DFT results

Compound	Space group	Case	Method	Calculated bandgap energy [eV]	lab value
Sc$_5$Si$_2$Te$_2$	Cmce, No. 64	(100) slab, 14.2-Å-thick slab	HSE06 hybrid DFT	0.00	-
SrMg$_6$La$_5$	Immm, No. 71	-	vdW-DF3-opt1	0.00	-
Cd$_2$HgZn$_2$Se$_5$	R3m, No. 160	(11$\bar{2}$0) slab, 6.3-Å-thick slab	HISS	2.56	-
MgZnO2	Pna21	(100) surface, 11.3 Å film	BEEF-vdW	2.05	MgZnO2 (alloy, P63mc): band gap = 4.5 eV (film)
VPO5	P4/nmm	-	HSE06 hybrid DFT	3.11	-
AuAgGe$_4$P$_4$	P2/c, No. 13	-	r2SCAN meta-GGA	0.00	-
Ru$_2$In$_3$Pb	Fmmm, No. 69	-	r2SCAN meta-GGA	0.00	-
Ga2Al5N7	C2/m	-	r2SCAN+D3(BJ)+SOC	3.81	-